At the r2SCAN meta-GGA level, the (11-20) surface of AgCuCl2 in P3m1 (7.9 Å film) shows an E_vac − E_CBM of 3.94 eV.

At the DFT (PBE) level, a neutral missing oxygen atom (v(O)) (site 2 of 7) in orthorhombic NbO5Ta in Pmm2, #25 (calculated in a cell of 28 atoms) shows an average outward displacement of the defect's nearest neighbors of 0.089 angstrom and a largest host-atom relaxation distance of 0.357 angstrom.

At the DFT (PBE) level, orthorhombic B2InSb3(100) in Imm2, #44 (slab thickness = 5.9 Å) shows a vacuum work function of 4.77 eV.

According to DFT (PBEsol), the (110) surface of tetrataenite (FeNi) (slab thickness = 8.7 Å) has a vacuum work function of 4.74 eV.

At the DFT (PBE) level, the (11-20) surface of CoFe in P-6m2 (8.6 Å film) (remark: doubtful) shows a density of electronic states g(E) within roughly 0.2 eV on either side of the Fermi level of 2.483 states/eV per atom.

According to DFT (PBE), tetragonal BrClZr(100) in P4/nmm, #129 (slab thickness = 4.6 Å) has a vacuum work function of 3.87 eV.

At the HSE06 hybrid DFT level, orthorhombic Ge3N8Si3 in Imm2, #44 shows a calculated band gap of 3.34 eV.

At the HSE03 level, the (110) surface of LiH in Fm-3m (4.2 Å film) shows an E_vac − E_CBM of 1.21 eV.

According to DFT (PBE), rhombohedral AlN4Sc3(11-20) in R-3m, #166 (slab thickness = 6.3 Å) has an ionisation energy of 3.73 eV.

According to HSE06@PBE, rhombohedral Si3Sn(11-20) in R3m, #160 (slab thickness 8.1 Å, H-passivated) has an ionisation energy of 5.02 eV.

At the rSCAN level, monoclinic Hf2S6Sn in C2/m, #12 shows a calculated direct gap Eg,dir of 1.704 eV.

At the DFT (PBEsol) level, cubic Al15AuSc16 in Fm-3m, #225 shows a density of electronic states g(E) within roughly 0.4 eV on either side of the Fermi level of 0.580 states/eV per atom.

At the r2SCAN+D3(BJ) level, trigonal Mg2SSe(11-20) in P3m1, #156 (slab thickness = 6.2 Å) (remark: doubtful: it includes the strain energy of another functional's geometry) shows a specific surface energy of 0.69 J/m^2.

According to PBE+D3(BJ), a sheet of MoSeTe in Pnma (1 layer) has an E_form of -0.25 eV/atom.

At the r2SCAN+rVV10 level, a neutral indium antisite on the scandium site (In(Sc)) (site 1 of 2) in monoclinic In3N7Sc4 in C2/m, #12 (calculated in a cell of 28 atoms) shows a calculated largest spacing between adjacent energy levels near the Fermi level of 2.026 eV and a calculated energy gap between occupied and unoccupied states of 2.026 eV.

According to AM05, monoclinic MgSSeTe2Zn3 in Pm, #6 has an E_form of -0.56 eV/atom.

At the DFT (PBEsol) level, monoclinic Cu6Zn(100) in C2/m, #12 (slab thickness = 15.4 Å) (remark: doubtful) shows a density of electronic states g(E) within roughly 0.2 eV on either side of the Fermi level of 0.305 states/eV per atom.

At the DFT (PBE) level, trigonal AlInPSb(11-20) in P3m1, #156 (slab thickness = 6.4 Å) shows an ionisation energy of 4.94 eV.

At the HSE06 hybrid DFT level, a (100)-cut slab of LaOSbZn (around 8 Å in thickness, indices relative to the ordered structure's axes, outermost Sb exchanged for Bi) shows an ionisation energy of 3.07 eV.

At the DFT-LDA level, cubic perovskite BaO3Zr shows a cell parameter a of 4.153 angstrom. Experimentally, BaO3Zr (Pm-3m) has a = 4.192 Å (cubic perovskite, powder, 300 K, X-ray diffraction).

At the PET-MAD-S 1.6+D3(BJ) (machine-learned potential) level, triclinic Br7ClZr2 in P1, #1 shows a G_VRH of 6.78 GPa, an aggregate Young's modulus Y (VRH) of 17.20 GPa, a maximum zone-centre vibrational frequency of the computational cell of 290.5 cm⁻¹, a mixing enthalpy with respect to P2/c ZrCl4 and P2/c ZrBr4 of -0.750 meV atom⁻¹ and a ν_VRH of 0.268.

According to r2SCAN+rVV10, an atomically thin sheet of hexagonal Al2SSe in P6_3mc, #186 (3L) (remark: doubtful) has an E_vac − E_CBM of 4.12 eV.

According to DFT (PBEsol), orthorhombic B4Fe in Pnnm, #58 has a cell parameter a of 4.469 angstrom, a lattice parameter b of 5.264 angstrom, a lattice parameter c of 2.992 angstrom, a ρ_calc of 4.676 g cm⁻³, a mean nearest-neighbour distance of 1.758 angstrom and a min. internuclear distance of 1.700 angstrom. Measurements on it find a = 4.579, b = 5.298, c = 2.999 Å (orthorhombic Pnnm, single crystal X-ray diffraction, on the paper's own axes).

According to rVV10, monoclinic PtS3Se3Sn2 in Cm, #8 has a calculated band gap of 0.51 eV.